Computed values

ScTiS (P4/nmm) was studied in GGA-PBEsol, where its E_f equals -1.26 eV per atom.
Within r²SCAN, Li5Ag (P-62m) is found to have an E_f of -0.08 eV per atom.
L10 NiPt was studied in GGA-PBEsol, where its D(E) averaged from about 0.2 eV below to about 0.2 eV above E_F equals 1.583 states/eV per atom, its average electron speed at the Fermi level equals 3.063 10⁵ m/s, its spin polarization near the Fermi level equals -37.31 % and its largest atomic spin magnetic moment equals 0.633 Bohr magnetons. In the lab, Ni0.5Pt0.5 (alloy, Fm-3m) shows an ordered moment of 0.28 μB (for Ni, magnetic diffuse neutron scattering).
Within PET-MAD-S 1.6 (machine-learned potential), ordered ZnSe0.75Te0.25 (Cm) (remark: without LO-TO splitting) is found to have a top zone-centre optical mode of 212 1/cm.
NaMg2AlS4 (I-42m) was studied in MACE-MPA-0 (machine-learned potential) (remark: without LO-TO splitting), where its top zone-centre optical mode equals 420 1/cm.
Within PET-OMAD-S (machine-learned potential), ordered InTe0.5S0.5 (Pmn2_1) is found to have a lowest zone-center optical phonon frequency (negative if imaginary) of 30.75 1/cm.
ordered PbSe0.2Te0.8 (R-3m) was studied in optB86b-vdW, where its calculated VBM–CBM gap equals 0.70 eV.
Within BEEF-vdW, H2I3 (Fdd2) (remark: doubtful: it relaxed to a cell whose proportions differ from the given one's by over 8%) is found to have an E_f of -0.10 eV per atom.